Computed values

| Formula | Space group | System | lab value | Functional | V/N [Å³ per atom] |
|---|---|---|---|---|---|
| ScIn$_{2}$S$_{4}$ | No. 164 | - | - | r²SCAN+rVV10 | 24.4 |
| SiO2 | Ama2 | - | SiO2 (P3221): volume 12.56 Å³/atom (298 K, diffraction) | DFT (r2SCAN) | 15.2 |
| Bi$_{4}$Ta$_{18}$O$_{13}$ | No. 123 | - | - | DFT (r2SCAN) | 15.7 |
| Ba$_{2}$WO$_{5}$ | No. 62 | - | - | hybrid DFT (HSE06) | 15.4 |
| Mg$_{3}$Ga$_{3}$N$_{5}$ | No. 14 | - | - | hybrid DFT (HSE06) | 11.8 |
| Sc2MgB4N | R-3m | - | - | DFT (r2SCAN) | 10.2 |
| LiAl$_{5}$S$_{8}$ | No. 81 | - | - | DFT (r2SCAN) | 20.8 |
| Mg$_{3}$TiO$_{4}$ | No. 139 | - | - | r²SCAN+U | 9.8 |
| CuGaGeSiAs$_{4}$ | No. 82 | - | - | hybrid DFT (HSE06) | 21.7 |
| ReO2 | Pbcn | - | volume 10.41 Å³/atom (diffraction) | DFT (LDA) | 10.1 |
| Cd$_{3}$Zn$_{2}$TeSe$_{4}$ | No. 44 | - | - | r²SCAN+rVV10 | 26.8 |
| KLa3Lu2Ti2O12 | Pn-3 | - | - | PBE0 | 13.4 |
| AgAuAs$_{2}$Te$_{2}$ | No. 9 | - | - | r²SCAN+rVV10 | 25.6 |
| Li$_{3}$Mg$_{2}$Si$_{5}$ | No. 123 | - | - | DFT (r2SCAN) | 15.2 |
| Cs2Hf7O15 | C2/m | - | - | DFT (r2SCAN) | 16.3 |
| gallium vanadate | No. 63 | - | - | r²SCAN+U | 11.5 |
| Ta2O3Cl3 | P4/mmm | - | - | hybrid DFT (HSE06) | 30.2 |
| Ti$_{4}$B$_{4}$CO | No. 160 | - | - | DFT (r2SCAN) | 9.1 |
| Ag3Sn2Ge3P6 | I-43m | - | volume 20.26 Å³/atom (diffraction) | DFT (r2SCAN) | 20.9 |
| Laves phase CsBi2 | Fd-3m | - | - | r²SCAN+rVV10 | 37.8 |
| Sm$_{2}$IrO$_{6}$ | No. 88 | - | - | DFT (r2SCAN) | 13.8 |
| ScHf$_{3}$ | No. 194 | - | - | DFT (r2SCAN) | 22.6 |
| Fe$_{3}$TaSb$_{2}$O$_{12}$ | No. 65 | - | - | r²SCAN+U | 11.1 |
| V$_{3}$CAs | No. 63 | - | volume 12.21 Å³/atom (diffraction) | DFT (r2SCAN) | 12.0 |
| Pd$_{5}$Au$_{2}$O$_{8}$ | No. 12 | - | - | DFT (r2SCAN) | 13.3 |
| Sc$_{4}$GaGe$_{3}$O$_{4}$ | No. 115 | - | - | DFT (r2SCAN) | 15.7 |
| Ba$_{3}$MgCd$_{5}$As$_{6}$ | No. 119 | - | - | HSE06+D3 | 24.7 |
| AcAs | No. 225 | - | - | hybrid DFT (HSE06) | 33.2 |
| ZrNbSn | No. 139 | - | - | DFT (r2SCAN) | 21.2 |
| ordered Hf$_{0.5}$Zr$_{0.5}$Au$_{2}$ | No. 123 | no spin | - | DFT (r2SCAN) | 18.6 |
| silver gallium telluride | No. 160 | - | AgGaTe2 (I-42d): volume 29.51 Å³/atom (diffraction) | HSE06+D3 | 26.3 |
| HfW$_{2}$N$_{4}$ | No. 57 | - | - | DFT (r2SCAN) | 11.2 |